Q: What does r2SCAN give for MnAs (manganese arsenide) in Pnma (remark: doubtful: this method may have relaxed the cell to another structure than the given one)?
A: The formation energy from the elements is -0.47 eV atom⁻¹.
In experiments on MnAs (P63/mmc), the formation enthalpy is -59.9 kJ/mol (powder).

Q: What does r2SCAN give for YSc$_{2}$InN$_{4}$ in Pmm2?
A: The formation energy from the elements is -1.55 eV atom⁻¹.

Q: What does SevenNet-l3i5 (machine-learned potential) give for PbSi$_{5}$Ge$_{6}$ in Cm?
A: The formation energy from the elements is 0.09 eV atom⁻¹.

Task: estimate the r2SCAN result for Mg$_{3}$CdZn$_{2}$Te$_{6}$ in P3m1 (remark: doubtful: it includes the strain energy of another functional's geometry).
Answer: formation energy from the elements -0.79 eV atom⁻¹

Q: What does PET-OMat-S (machine-learned potential) give for LaBiS$_{3}$ in P3m1?
A: The formation energy from the elements is -1.20 eV atom⁻¹.

Task: estimate the PBE result for ZrHf2TiSe8 in C222.
Answer: formation energy from the elements -1.11 eV atom⁻¹

Task: estimate the PBE result for TiZr$_{3}$O$_{8}$ in Pmm2.
Answer: formation energy from the elements -3.24 eV atom⁻¹

Task: estimate the LDA result for PbSnO$_{3}$ (lead metastannate) in P4mm (remark: doubtful: it includes the strain energy of another functional's geometry).
Answer: formation energy from the elements -1.69 eV atom⁻¹